DFT results

Crystal, Symmetry, Case, Functional, Remark, Result, measured
monoclinic CuZr, "Cm, no. 8", -, PBEsol, -, atomic volume 16.9 Å^3/atom, -
rhombohedral Sc4IrCuZn2, "R-3m, no. 166", -, PBEsol, -, ΔE_f -0.53 eV/atom, -
orthorhombic HfTa2Ge6, "C222, no. 21", biaxially strained by -1% in the (100) plane, PET-MAD-S 1.6 (machine-learned potential), -, strain energy E_s 3.752 meV per atom; direction-averaged in-plane stress σ_ip (positive for tension) -3.694 GPa, -
rhombohedral Mg4ZnSb, "R-3m, no. 166", -, PET-OMAD-S (machine-learned potential), -, elastic tensor component C44 28.87 GPa; Hill-averaged Poisson ratio 0.251; polycrystalline P-wave velocity 4.682 km s⁻¹; polycrystalline transverse sound velocity 2.699 km s⁻¹; θ_D^el 310.4 K, -
rhombohedral Bi2Se3, R-3m, -, HSEsol, -, computed lowest direct bandgap 0.498 eV, "band gap = 0.3 eV (quintuple-layer structure, ARPES)"
Cu3Au-type Pt3Mn, -, keeping the Pt3Zn lattice, MS2, -, magnetization M 1.09 μB/atom, "unstrained Pt3Mn (Cu3Au type, Pm-3m): saturation moment per atom = 1.03 μB (77 K)"
trigonal TaSiCSn, "P3m1, no. 156", -, LDA, -, DOS near E_F (about ±0.4 eV) 0.714 states/eV per atom, -
Zr3HfO8, P-4m2, +1.5% biaxial strain in the (001) plane, PBEsol, -, atomic volume 11.3 Å^3/atom, -
cubic lithium oxide (Li2O), "Pn-3m, no. 224", -, r²SCAN, -, lowest ω_opt(Γ) (< 0 if imaginary) -94.13 cm⁻¹, -
tetragonal SiGe, "I-4m2, no. 119", -, SCAN, -, DOS near E_F (about ±0.2 eV) 0.346 states/eV per atom; mean carrier speed at the Fermi energy 13.87 10⁵ m/s, -
AlBN2, P3m1, +2.4% uniaxial strain along [0001], PBEsol, -, static relative permittivity 10.3, -
Ba2ScNbS6, Fm-3m, -, r²SCAN, -, atomic volume 24.2 Å^3/atom, -
orthorhombic YScAlN3, "Imm2, no. 44", -, mBJ, -, hole conductivity effective mass (directional harmonic mean) 0.493 m_0, -
monoclinic Na2CuF4, "P21/c, no. 14", biaxially strained by +0.75% in the (100) plane, PET-OMat-S (machine-learned potential), -, atomic volume 12.9 Å^3/atom, unstrained Na2CuF4 (P21/c): volume = 12.26 Å³/atom (diffraction)
NiAs-type nickel(II) telluride, -, -, LDA, -, DOS near E_F (about ±0.2 eV) 0.636 states/eV per atom; mean carrier speed at the Fermi energy 4.750 10⁵ m/s, -
trigonal Ga2TeSe, "P-3m1, no. 164", biaxially strained by -2% in the (0001) plane, PBE+D3(BJ), -, strain energy E_s 7.227 meV per atom; direction-averaged in-plane stress σ_ip (positive for tension) -2.095 GPa, -
monoclinic Cd4SiS6, "Cc, no. 9", shear strain of +1.8% between the [010] and [100] directions, HSE06+D3(BJ), -, computed energy gap 2.67 eV, "unstrained Cd4SiS6 (monoclinic, Cc): band gap = 2.75 eV"
monoclinic InScSi2O7, "C2, no. 5", -, SevenNet-l3i5 (machine-learned potential), without LO-TO splitting, highest phonon wavenumber at q = 0 (without LO–TO splitting) 1102 cm⁻¹, -
tetragonal Cs2SnGeI6, "P4/m, no. 83", -3% strain applied along the [100] axis, PET-OMAD-S (machine-learned potential), -, atomic volume 41.9 Å^3/atom, -
LuGaO3, P63/mmc, +0.75% shear strain between [0001] and [11-20], SevenNet-l3i5 (machine-learned potential), -, strain energy E_s 0.225 meV per atom; shear component of the stress tensor 0.791 GPa, -
WC-type molybdenum mononitride, "P-6m2, no. 187", biaxially strained by -1.5% in the (0001) plane, PBE, -, DOS near E_F (about ±0.2 eV) 0.552 states/eV per atom; mean carrier speed at the Fermi energy 6.346 10⁵ m/s; strain energy E_s 9.139 meV per atom; direction-averaged in-plane stress σ_ip (positive for tension) -10.00 GPa, -
MnAl2O4 spinel, Fd-3m, -, LDA, -, magnetization M 0.00 μB/atom, -
trigonal IrNiCu, "P3m1, no. 156", -, vdW-DF2, -, magnetization M 0.25 μB/atom, -
trigonal ScAlAs2, "P3m1, no. 156", pressurized to 4 GPa, PET-OMAD-S (machine-learned potential), -, atomic volume 23.8 Å^3/atom, -